r2SCAN-L predicts that the Ca-Pt-Ni compound Ca2PtNi3 (R-3m) has a density of states within about 0.2 eV of the Fermi level of 0.857 states/eV per atom.
AM05 predicts that quaternary Heusler MnCoNiSn (-0.5% (001) biaxial strain) has a net magnetic moment of 1.18 μB/atom. In the lab, unstrained MnCoNiSn (F-43m) shows a saturation moment per atom of 1.2 μB (5 K, magnetisation isotherm to 50 kOe).
AM05+SOC predicts that hexagonal FeGe (P6/mmm) has a net magnetic moment of 0.68 μB/atom. When FeGe (B20, P213) is measured, the saturation moment per atom is 0.5 μB (bulk, field-saturated helimagnet).
hybrid DFT (HSE06) gives the Ni-Au-Ga compound Ni4AuGa3 (P4/mmm) a density of states within about 0.2 eV of the Fermi level of 0.403 states/eV per atom.
TPSSh predicts that strontium hafnate (Cmcm) (+1% (001) biaxial strain) has a theoretical band gap of 5.01 eV. When unstrained SrHfO3 (cubic perovskite, Pm-3m) is measured, the band gap is 6.1 eV.
hybrid DFT (HSE06) predicts that BaMn2P2 (barium manganese phosphide) (P-3m1) (remark: doubtful: it relaxed to a cell whose proportions differ from the given one's by over 8%) has a lowest optical phonon at the zone centre (negative if imaginary) of 91.87 cm⁻¹.
r2SCAN+D3(BJ) gives Na2WO2F4 (C2/m) (remark: doubtful) a hole mass (harmonic mean over directions) of 2.975 m_e.
DFT-PBEsol gives Ti4ZnCoN2 (titanium zinc cobalt nitride) (Amm2) (+1.2% (010) biaxial strain) a lowest optical phonon at the zone centre (negative if imaginary) of -35.05 cm⁻¹.
DFT (r2SCAN) gives Sr2HfPtO6 (strontium hafnium platinum oxide) (C2/m) a mean electronic relative permittivity of 5.114 and a long-wavelength refractive index (mean over directions) of 2.261.
DFT (r2SCAN) predicts that Ti3Zn2Ge (titanium zinc germanide) (P4/mmm) has a density of 6.251 g/cm³, a mean distance to the nearest neighbour of 2.785 Å, a lattice constant a of 2.794 Å, a lattice constant c of 11.81 Å and a mean distance from the Ge site to its 12 nearest neighbours of 2.782 Å.
RPA@r2SCAN gives Li2AgAuS2 (lithium silver gold sulfide) (C2/m) an energy of mixing from LiAgS and LiAuS in the Cmme structure of -13.99 meV/atom.
HISS predicts that the Sc-Zr-Zn compound ScZrZn (P4/nmm) has a theoretical band gap of 0.00 eV.